Computed values

rutile IrO₂, +1% [100] uniaxial strain
functional: r2SCAN
unit-cell parameter c: 3.160 Å
mass per unit volume: 11.68 g/cm^3
mean nearest-neighbour (NN) spacing: 1.960 Å
min. Ir–1NN distance: 1.960 Å
maximum distance from Ir to its first-shell neighbors: 1.994 Å
average Poisson strain: -0.429 %
experiment: unstrained IrO2 (P42/mnm): density = 11.7 g/cm³; unstrained IrO2 (rutile, P42/mnm): a = 4.499, c = 3.155 Å

Mn2CoZn in P4mm, -1.5% biaxial strain in the (100) plane
functional: r2SCAN
unit-cell parameter c: 5.929 Å
mass per unit volume: 7.321 g/cm^3
mean nearest-neighbour (NN) spacing: 2.521 Å
min. Co–1NN distance: 2.457 Å
maximum distance from Co to its first-shell neighbors: 3.042 Å
strain component in the direction normal to (100): 1.698 %

gamma-MoC in P-6m2, +3% (10-10) biaxial strain
functional: r2SCAN
unit-cell parameter c: 2.902 Å
mass per unit volume: 8.315 g/cm^3
mean nearest-neighbour (NN) spacing: 2.208 Å
min. Mo–1NN distance: 2.208 Å
maximum distance from Mo to its first-shell neighbors: 2.240 Å
strain component in the direction normal to (10-10): -1.734 %
experiment: unstrained MoC (simple hexagonal, P-6m2): a = 2.904, c = 2.815 Å; unstrained MoC (γ, hexagonal, P-6m2): density = 8.65 g/cm³

La₂RuPd in Amm2
functional: r2SCAN
remark: doubtful: two programs disagree under PBEsol
unit-cell parameter c: 10.29 Å
mean nearest-neighbour (NN) spacing: 2.667 Å

Cu2GaBTe4 in I-4, +1% uniaxial strain along [100]
functional: r2SCAN
unit-cell parameter c: 11.40 Å
mass per unit volume: 6.081 g/cm^3
mean nearest-neighbour (NN) spacing: 2.417 Å
min. Ga–1NN distance: 2.632 Å
maximum distance from Ga to its first-shell neighbors: 2.634 Å
average Poisson strain: -0.326 %

AlB2-type MgB₂ in P6/mmm, +1.5% [11-20] uniaxial strain
functional: r2SCAN
unit-cell parameter c: 3.514 Å
mass per unit volume: 2.630 g/cm^3
mean nearest-neighbour (NN) spacing: 2.011 Å
min. Mg–1NN distance: 2.491 Å
maximum distance from Mg to its first-shell neighbors: 2.509 Å
average Poisson strain: -0.132 %
experiment: unstrained MgB2 (AlB2 type, P6/mmm): a = 3.083, c = 3.521 Å; unstrained MgB2 (hexagonal, P6/mmm): density = 2.63 g/cm³ (theoretical density)

TaNbCo₄Al₆ in I4/mmm, -0.5% (100) biaxial strain
functional: r2SCAN
unit-cell parameter c: 19.32 Å
mass per unit volume: 7.196 g/cm^3
mean nearest-neighbour (NN) spacing: 2.500 Å
min. Co–1NN distance: 2.430 Å
maximum distance from Co to its first-shell neighbors: 2.461 Å
strain component in the direction normal to (100): 0.387 %

BaFe2PAs in I4mm, -0.75% uniaxial strain along [100]
functional: r2SCAN
unit-cell parameter c: 12.62 Å
mass per unit volume: 6.359 g/cm^3
mean nearest-neighbour (NN) spacing: 2.438 Å
min. As–1NN distance: 2.296 Å
maximum distance from As to its first-shell neighbors: 2.303 Å
average Poisson strain: 0.233 %

GaAlN₂ in P4/mmm, -1.5% [100] uniaxial strain
functional: r2SCAN
unit-cell parameter c: 4.171 Å
mass per unit volume: 5.906 g/cm^3
mean nearest-neighbour (NN) spacing: 2.050 Å
min. Ga–1NN distance: 2.050 Å
maximum distance from Ga to its first-shell neighbors: 2.085 Å
average Poisson strain: 0.290 %

Cu₃AsTe₄ in I-42m, -2% [100] uniaxial strain
functional: r2SCAN
unit-cell parameter c: 11.94 Å
mass per unit volume: 6.107 g/cm^3
mean nearest-neighbour (NN) spacing: 2.557 Å
min. Cu–1NN distance: 2.534 Å
maximum distance from Cu to its first-shell neighbors: 2.557 Å
average Poisson strain: 0.769 %

MgCN₂ in R-3m, -0.5% (11-20) biaxial strain
functional: HSE06
unit-cell parameter c: 14.03 Å
mass per unit volume: 2.470 g/cm^3
mean nearest-neighbour (NN) spacing: 1.462 Å
min. Mg–1NN distance: 2.186 Å
maximum distance from Mg to its first-shell neighbors: 2.196 Å
strain component in the direction normal to (11-20): 0.349 %
experiment: unstrained MgCN2 (R-3m): a = 3.273, c = 14.128 Å (powder X-ray diffraction)

ZnMoN2 in P63/mmc, -0.75% biaxial strain in the (10-10) plane
functional: HSE06
unit-cell parameter c: 10.61 Å
mass per unit volume: 8.223 g/cm^3
mean nearest-neighbour (NN) spacing: 2.108 Å
min. Zn–1NN distance: 2.160 Å
maximum distance from Zn to its first-shell neighbors: 2.175 Å
strain component in the direction normal to (10-10): 0.463 %

In₆As₅N in P31m, -0.5% (10-10) biaxial strain
functional: r2SCAN
unit-cell parameter c: 6.812 Å
mass per unit volume: 5.808 g/cm^3
mean nearest-neighbour (NN) spacing: 2.437 Å
min. As–1NN distance: 2.596 Å
maximum distance from As to its first-shell neighbors: 2.695 Å
strain component in the direction normal to (10-10): 0.438 %

CaCu₂SiS₄ in I-42m, -0.8% [100] uniaxial strain
functional: r2SCAN
unit-cell parameter c: 9.140 Å
mass per unit volume: 3.428 g/cm^3
mean nearest-neighbour (NN) spacing: 2.255 Å
min. Si–1NN distance: 2.127 Å
maximum distance from Si to its first-shell neighbors: 2.127 Å
average Poisson strain: 0.431 %

LiBa₄CuC₂O₁₀ in I-42m, -0.75% [100] uniaxial strain
functional: HSE06
unit-cell parameter c: 15.30 Å
mass per unit volume: 5.274 g/cm^3
mean nearest-neighbour (NN) spacing: 1.802 Å
min. O–1NN distance: 1.276 Å
maximum distance from O to its first-shell neighbors: 1.840 Å
average Poisson strain: 0.186 %

Ta₂Se in P4/nmm, +2.4% [100] uniaxial strain
functional: r2SCAN+D3(BJ)
unit-cell parameter c: 9.864 Å
mass per unit volume: 12.95 g/cm^3
mean nearest-neighbour (NN) spacing: 2.722 Å
min. Ta–1NN distance: 2.675 Å
maximum distance from Ta to its first-shell neighbors: 3.444 Å
average Poisson strain: -0.760 %
experiment: unstrained Ta2Se (P4/nmm): a = 3.375, c = 9.832 Å

L10 VIr, +1% (100) biaxial strain
functional: r2SCAN
unit-cell parameter c: 3.676 Å
mass per unit volume: 14.60 g/cm^3
mean nearest-neighbour (NN) spacing: 2.672 Å
min. Ir–1NN distance: 2.672 Å
maximum distance from Ir to its first-shell neighbors: 2.765 Å
strain component in the direction normal to (100): -0.630 %
experiment: unstrained VIr (P4/mmm): a = 2.77, c = 3.651 Å (diffraction)

CsTlTiF6 in P312
functional: r2SCAN
remark: doubtful: two programs disagree under PBEsol
unit-cell parameter c: 5.571 Å

Zn₈SeTe₇ in P3m1, -2% (10-10) biaxial strain
functional: HSE06
unit-cell parameter c: 27.69 Å
mass per unit volume: 5.624 g/cm^3
mean nearest-neighbour (NN) spacing: 2.599 Å
min. Zn–1NN distance: 2.451 Å
maximum distance from Zn to its first-shell neighbors: 2.643 Å
strain component in the direction normal to (10-10): 1.553 %

Ge₃Si₂C in P3m1, +0.5% (10-10) biaxial strain
functional: r2SCAN
unit-cell parameter c: 9.158 Å
mass per unit volume: 4.324 g/cm^3
mean nearest-neighbour (NN) spacing: 2.164 Å
min. Si–1NN distance: 1.894 Å
maximum distance from Si to its first-shell neighbors: 2.412 Å
strain component in the direction normal to (10-10): -0.287 %

MgAuPd2 in P4/mmm
functional: r2SCAN
remark: doubtful
unit-cell parameter c: 3.839 Å

GaAl₂As₂Sb in I-4m2, +1.5% [100] uniaxial strain
functional: r2SCAN
unit-cell parameter c: 17.41 Å
mass per unit volume: 4.348 g/cm^3
mean nearest-neighbour (NN) spacing: 2.512 Å
min. Al–1NN distance: 2.483 Å
maximum distance from Al to its first-shell neighbors: 2.635 Å
average Poisson strain: -0.353 %

Pt₂AuLi₃ in P4/mmm, 3 GPa
functional: r2SCAN
remark: doubtful
unit-cell parameter c: 10.81 Å

WC-type RuB, +2% (10-10) biaxial strain
functional: r2SCAN
unit-cell parameter c: 2.902 Å
mass per unit volume: 8.992 g/cm^3
mean nearest-neighbour (NN) spacing: 2.189 Å
min. Ru–1NN distance: 2.189 Å
maximum distance from Ru to its first-shell neighbors: 2.208 Å
strain component in the direction normal to (10-10): -1.222 %
experiment: unstrained RuB (WC type, P-6m2): a = 2.852, c = 2.855 Å